According to DFT-r2SCAN, CuAl2-type iron hemiboride (at 8 GPa) has a density of states within about 0.2 eV of the Fermi level of 0.476 states/eV per atom, a spin polarisation near the Fermi level of -46.04 % and a largest spin moment on one atom of 2.440 μB. In the lab, Fe2B (tetragonal CuAl2-type, I4/mcm) at ambient pressure shows an ordered moment of 1.9 μB (for Fe).
According to vdW-DF2, gallium(III) antimonide (+2.25% shear deformation between [110] and [001]) has an energy relative to the unstrained cell of 1.212 meV/atom and a shear stress of 0.586 GPa.